BaNiO2 (Cmcm)
functional: r2SCAN+U+rVV10
magnetic moment per atom: 0.00 μ_B/atom

Ba2PtZnGe2 (P-6m2)
functional: r2SCAN
volume: 27.0 Å³ per atom

KReP2 (P63/mmc)
functional: HSE06, on the structure from r2SCAN+rVV10
high-frequency dielectric constant (HSE06): 11.71

ScOCl (Pmmn)
functional: r2SCAN+D4, averaged at 300 K
⟨mh*⟩: 2.12 mₑ

Li3(OH)2I (Pmmn)
functional: r2SCAN+D4
layer exfoliation energy: 22.4 meV/Å^2

Sr2BiSbO6 (P21/c)
functional: a calculation of effective masses (r2SCAN on HSE06's structure, without spin-orbit coupling)
r²SCAN mean hole effective mass mh*: 1.19 mₑ
DOS effective mass of electrons mde: 0.48 mₑ
electron effective mass in the lightest direction: 0.40 mₑ
effective electron mass mn* in the direction of largest mass: 0.57 mₑ
CB to CB+1 separation ΔE at the CBM k-point: 0.10 eV
density of states effective mass of holes mdh: 2.51 mₑ

Li2NbOCl4 (C2/m)
functional: r2SCAN+rVV10
enthalpy of formation: -2.08 eV atom⁻¹

Sr2UN3Br (P21/c)
functional: r2SCAN
magnetic moment per atom: 0.00 μ_B/atom

LiCaCl3 (C2/c)
functional: r2SCAN
magnetic moment per atom: 0.00 μ_B/atom

NaF (Cmme)
functional: r2SCAN+rVV10
mass density: 2.54 g cm⁻³
decomposition energy (negative if stable): 39 meV/atom
atomization energy per atom: 3.95 eV atom⁻¹
lab value: NaF (Fm-3m): cohesive energy 181.8 kcal/mol (experimental atomization energy per formula unit); NaF (phase not stated): density 2790 kg/m³ (single crystal, cubic m3m)

marcasite-type RuSb2 (Pnnm)
functional: r2SCAN, at 300 K with vibrations
r2SCAN volume at 300 K including vibrational effects: 21.66 Å³ per atom
lab value: volume 21.05 Å³/atom (diffraction)

NaCaCuO2 (I4mm)
functional: LAK
computed smallest direct gap: 2.67 eV

Rb2HgF4 (Fd-3m)
functional: r2SCAN
clamped-ion dielectric permittivity ε(∞): 2.16
lowest optical phonon frequency ω_opt(Γ): 27 cm^-1
maximum zone-center phonon frequency with LO-TO splitting: 415 cm^-1

Sr2Pd2In (C2/c)
functional: r2SCAN
magnetic moment per atom: 0.00 μ_B/atom

CdGeP2 chalcopyrite
functional: an independent-particle absorption spectrum (r2SCAN+rVV10, shifted to HSE06's gap)
optical anisotropy Δn (589 nm): 0.026
refractive index at 589 nm: 3.77
computed offset of the absorption edge above Eg: 0.20 eV
lab value: size of the birefringence 0.0551 (at 850 nm, optically positive, prism), refractive index 3.15 (chalcopyrite, at 10600 nm)

PtGeS (Pca21)
functional: r2SCAN
mass density: 9.70 g cm⁻³
decomposition energy (negative if stable): -213 meV/atom
atomization energy per atom: 4.85 eV atom⁻¹